At the HSE level, MgMoBr6 (space group No. 148) shows a mean atomic volume of 28 Å³ per atom.
At the GGA-PBEsol level, M'-yttrium tantalate (space group No. 13) (+2% biaxial strain in the (100) plane) shows a mean atomic volume of 12 Å³ per atom. Measurements on unstrained YTaO4 (P2/c) find a volume of 12.21 Å³/atom (diffraction).
At the vdW-DF3-opt2 level, TiNbN (space group P4/nmm) shows a DOS near E_F (about ±0.2 eV) of 0.532 states/eV per atom.
At the PET-OMat-S (machine-learned potential) level, MgYAlSn2 (space group P3m1) (remark: without LO-TO splitting) shows a maximum zone-center phonon frequency (no LO-TO splitting) of 242 cm^-1.
At the PBEsol+DMFT level, ordered TaW0.5Mo0.5 (space group No. 123) shows a maximum PM-phase persistent d-shell moment of 0.088 Bohr magnetons, a maximum short-time (τ = 0) d-shell moment of 1.726 Bohr magnetons and a m*/m_band of 1.032.
At the PBEsol+D3(BJ) level, ordered In0.75Ga0.25P (space group No. 156) shows a formation energy per atom of -0.2 eV atom⁻¹.
At the GGA-PBEsol level, BaHSBr (space group No. 186) (on the lattice of BaHSI) (remark: without LO-TO splitting) shows a maximum zone-center phonon frequency (no LO-TO splitting) of 2599 cm^-1.
At the PBEsol+DMFT level, Rb3RhH6 (space group Fm-3m) shows a maximum PM-phase persistent d-shell moment of 0.000 Bohr magnetons and a maximum short-time (τ = 0) d-shell moment of 1.055 Bohr magnetons.
At the GGA-PBEsol level, ordered Sn1.5Ge1.5N4 (space group No. 166) (remark: doubtful) shows a directional harmonic mean hole mass ⟨1/m_h*⟩⁻¹ of 1.115 m_0.
According to GGA-PBEsol, ordered CdSe0.8Te0.2 (space group No. 87) has a DOS near E_F (about ±0.4 eV) of 0.344 states/eV per atom and a highest Gamma-point phonon wavenumber of the calculated cell of 157.4 cm^-1.
At the N12 level, Rb2Mg2AsSb (space group No. 99) (remark: doubtful) shows a directional harmonic mean hole mass ⟨1/m_h*⟩⁻¹ of 0.485 m_0.
At the OFR2 level, hexagonal Pd2Ge (space group P-62m) shows a mean atomic volume of 15 Å³ per atom.
At the rSCAN level, ScInPbBr6 (space group No. 149) (remark: doubtful: it includes the strain energy of another functional's geometry) shows a formation energy per atom of -1.5 eV atom⁻¹.
According to rMGGAC, magnesium gallium selenide (space group No. 111) (on the lattice of MgAl2Se4) has a calculated lowest direct bandgap of 2.648 eV. In the lab, unstrained MgGa2Se4 (defect chalcopyrite-like, tetragonal, I-4) shows a band gap of 2.96 eV (powder, 300 K, UV-Vis-NIR diffuse reflectance).
According to r²SCAN, Nb4B2SnO (space group No. 187) (remark: without LO-TO splitting) has a maximum zone-center phonon frequency (no LO-TO splitting) of 695 cm^-1.
According to PET-MAD-S 1.6 (machine-learned potential), Ca3La3As2PS3 (space group No. 8) has a formation energy per atom of -2.1 eV atom⁻¹.
At the PBEsol+DMFT level, CoI3 (space group R-3) shows a maximum PM-phase persistent d-shell moment of 0.040 Bohr magnetons and a maximum short-time (τ = 0) d-shell moment of 1.293 Bohr magnetons.
According to r2SCAN+SOC, In4BNP4 (space group No. 8) (remark: doubtful: it includes the strain energy of another functional's geometry) has a formation energy per atom of -0.2 eV atom⁻¹.
According to PET-OMAD-S (machine-learned potential), CaRhSiN (space group No. 129) has a VRH shear modulus G of 62.68 GPa, a VRH-averaged elastic modulus E of 160.1 GPa, an elastic tensor component C11 of 172.3 GPa, an elastic tensor component C12 of 70.65 GPa, an elastic tensor component C13 of 92.66 GPa and an elastic tensor component C33 of 247.4 GPa.
At the HISS level, Ta2Mn (space group I4/mcm) (remark: doubtful) shows a bulk modulus B_0 of 161 GPa.
According to HSE, PtPdNi2Si2 (space group No. 156) (remark: doubtful: it includes the strain energy of another functional's geometry) has a formation energy per atom of -0.6 eV atom⁻¹.
At the GGA-PBEsol level, Cs2RbInF4 (space group P2/m) shows a mean atomic volume of 24 Å³ per atom.
At the GAM level, B2NP (space group No. 26) (remark: doubtful) shows an effective mass of electrons of 0.29 m_0.
According to rVV10, nickel germanide (space group No. 129) has a lowest zone-centre optic mode frequency (negative when imaginary) of 107.5 cm^-1.
At the LAK level, TiSi3C4 (space group No. 160) (remark: doubtful: it includes the strain energy of another functional's geometry) shows a formation energy per atom of -0.2 eV atom⁻¹.
According to MACE-MPA-0 (machine-learned potential), SrFeN (space group No. 129) (remark: doubtful: it relaxed to a cell whose proportions differ from the given one's by over 8%) has a lowest zone-centre optic mode frequency (negative when imaginary) of 14.14 cm^-1.
At the GGA-PBEsol level, Ni2AgZn (space group No. 225) (at 16 GPa) shows a mean atomic volume of 12 Å³ per atom.
At the GGA-PBEsol level, SrZnPtO4 (space group No. 10) shows a formation energy per atom of -1.5 eV atom⁻¹.
At the GGA-PBEsol level, magnesium orthogermanate (space group No. 74) (+1% uniaxial strain along [001]) shows a lowest zone-centre optic mode frequency (negative when imaginary) of 150.4 cm^-1.
According to GGA-PBEsol, ordered Mg0.5Hg0.5Se (space group No. 115) (+3.6% biaxial strain in the (001) plane, other dimensions held) has a total energy per atom referenced to zero strain of 21.82 meV atom⁻¹ and a mean in-plane normal stress in the tension-positive convention of 3.301 GPa.
At the MACE-MPA-0 (machine-learned potential) level, Ba2MgCd3Sb4 (space group No. 21) shows a highest Gamma-point phonon wavenumber of the calculated cell of 202.0 cm^-1 and an energy relative to the composition-weighted average of BaMg2Sb2 and BaCd2Sb2 in their I4/mmm forms of -3.851 meV atom⁻¹.
According to TASK, Cd2HgSeTe2 (space group No. 8) has a calculated lowest direct bandgap of 1.087 eV.